| Compound | Space group | System | Functional | Remark | Result | experimental value |
|---|---|---|---|---|---|---|
| L12 Ni3Sn | Pm-3m | - | PET-OMAD-S (machine-learned potential) | - | Hill-averaged Poisson ratio 0.293; v$_L$ (polycrystal) 5.382 km/s; transverse wave speed c$_T$ in a polycrystalline solid 2.914 km/s; Debye temperature Θ$_D$ from the average sound velocity 418.0 K | - |
| CaLaPt$_2$Zn$_2$ | P$\bar{3}$m1 | - | GGA-PBEsol | - | bulk modulus B$_0$ 71 GPa | - |
| AgH$_4$MoNS$_4$ | I$\bar{4}$ | - | rVV10 | - | lowest Γ-point phonon frequency excluding acoustic modes (imaginary reported as negative) -179.4 cm⁻¹ | - |
| B2 CoFe | - | - | r²SCAN | - | a 2.839 angstrom; crystal density 8.334 g/cm³; ⟨d$_{NN}$⟩ 2.458 angstrom | a = 2.857 Å (CsCl type), density = 8.23 g/cm³ (wairauite, calculated from X-ray cell) |
| ordered RbLiMg$_{0.5}$Zn$_{0.5}$Se$_2$ | C222 | - | mBEEF | - | conduction-band effective mass 0.28 m_0 | - |
| Hg$_3$SSe$_2$ | Cmc2$_1$ | - | r²SCAN | without LO-TO splitting | highest phonon wavenumber at q = 0 (without LO–TO splitting) 257 cm⁻¹ | - |
| NaTl$_2$GaF$_6$ | P$\bar{3}$m1 | - | GGA-PBEsol | - | atomic volume 18.3 Å³ per atom | - |
| ScCo$_2$B$_2$ | Fddd | - | r2SCAN+rVV10 | - | density of electronic states g(E) within roughly 0.2 eV on either side of the Fermi level 0.504 states/eV per atom | - |
| cinnabar-type CdTe | - | +1.2% biaxial strain in the (10-10) plane | GGA-PBEsol | - | atomic volume 30.6 Å³ per atom | unstrained CdTe (F-43m): volume = 34.01 Å³/atom (diffraction) |
| ordered Ba$_{0.5}$Sr$_{0.5}$Al$_2$S$_2$Se$_2$ | C222 | at 4 GPa | DD-RSH-CAM | - | calculated VBM–CBM gap 4.95 eV | - |
| ordered Mg$_{0.25}$Zn$_{0.75}$S$_{0.75}$Se$_{0.25}$ | Amm2 | - | optB88-vdW | - | atomic volume 21.6 Å³ per atom | - |
| Y$_2$Ni$_2$Te | P$\bar{6}$m2 | - | GGA-PBEsol | - | formation energy from the elements -0.80 eV per atom | - |
| Ca$_3$BN$_3$ | P4/mmm | - | rev-vdW-DF2 | - | lowest Γ-point phonon frequency excluding acoustic modes (imaginary reported as negative) 113.1 cm⁻¹ | - |
| Cs2MnCl5Br | I4mm | - | r²SCAN | without LO-TO splitting | highest phonon wavenumber at q = 0 (without LO–TO splitting) 336 cm⁻¹ | - |
| PNO | Cc | +1.5% biaxial strain in the (001) plane | r2SCAN+D3(BJ) | - | calculated E$_g$^dir 6.231 eV | - |
| ScIn2GaO6 | P-6m2 | - | vdW-DF3-opt1 | - | atomic volume 12.2 Å³ per atom | - |
| Au$_4$AgSn$_3$ | Pmm2 | +2% uniaxial strain along [001], other dimensions held | GGA-PBEsol | - | calculated VBM–CBM gap 0.00 eV | - |
| half-Heusler ZrNiGe | - | +3% biaxial strain in the (001) plane, other dimensions held | r²SCAN | - | strain energy 30.40 meV per atom; average in-plane normal stress (+ tensile, − compressive) 9.153 GPa | - |
| Ta$_3$W$_2$Mo | P4/mmm | - | HSE | - | calculated VBM–CBM gap 0.00 eV | - |
| V$_2$Ir$_3$In | P4/mmm | - | r²SCAN | - | lowest Γ-point phonon frequency excluding acoustic modes (imaginary reported as negative) 60.98 cm⁻¹ | - |
| TiZnSb | P4/nmm | - | HSE | - | atomic volume 19.3 Å³ per atom | - |
| Y$_3$Lu$_3$Al$_2$O$_2$ | Fmmm | - | GGA-PBEsol | - | formation energy from the elements -1.40 eV per atom | - |
| Ga$_2$S$_2$Se | I4$_1$md | - | revTPSS | doubtful: it includes the strain energy of another functional's geometry | formation energy from the elements -0.66 eV per atom | - |
| Sr$_3$Ca$_3$SiS$_8$ | R$\bar{3}$m | - | r²SCAN | - | atomic volume 25.6 Å³ per atom | - |
| ordered Hf$_{0.5}$Zr$_{0.5}$O$_2$ | Cmmm | - | WC | - | calculated E$_g$^dir 3.587 eV | - |
| Hg1 I1 O2 P1 | P21/m, No. 11 | - | LDA | - | formation energy from the elements -1.14 eV per atom | - |
| TaV$_3$ | Fm$\bar{3}$m | - | GGA-PBEsol | - | atomic volume 14.2 Å³ per atom | - |
| Sc$_2$Ge | P4/nmm | - | r²SCAN | - | phonon contribution to the basal-plane electrical resistivity at room temperature 55.88 micro-ohm cm; c-axis ρ$_e$-ph at room temperature 81.88 micro-ohm cm; EPC constant λ 0.220; electronic MFP λ$_e$ (T = 300 K) 4.627 nm | - |
| Ta$_2$PdAu$_3$ | P4mm | - | MACE-MPA-0 (machine-learned potential) | doubtful: the cell is unstable against strain in DFT | elastic stiffness constant C$_{11}$ 242.2 GPa; elastic stiffness constant C$_{12}$ 247.7 GPa; elastic stiffness constant C$_{13}$ 175.1 GPa; elastic stiffness constant C$_{33}$ 336.8 GPa; elastic stiffness constant C$_{44}$ 81.83 GPa | - |
| AlNbO$_4$ | P2/c | -2% biaxial strain in the (100) plane | HSE | - | calculated VBM–CBM gap 4.87 eV | - |
| Rb2PtO2 | Immm | - | r²SCAN | without LO-TO splitting | highest phonon wavenumber at q = 0 (without LO–TO splitting) 533 cm⁻¹ | - |
| Cs$_2$LiAlCl$_6$ | P$\bar{3}$m1 | - | PET-OMat-S (machine-learned potential) | - | isotropic shear modulus μ (Hill approximation) 5.56 GPa; Hill Young's modulus E$_H$ 14.38 GPa; elastic stiffness constant C$_{11}$ 22.48 GPa; elastic stiffness constant C$_{12}$ 8.00 GPa; elastic stiffness constant C$_{13}$ 1.97 GPa; elastic stiffness constant C$_{33}$ 35.75 GPa | - |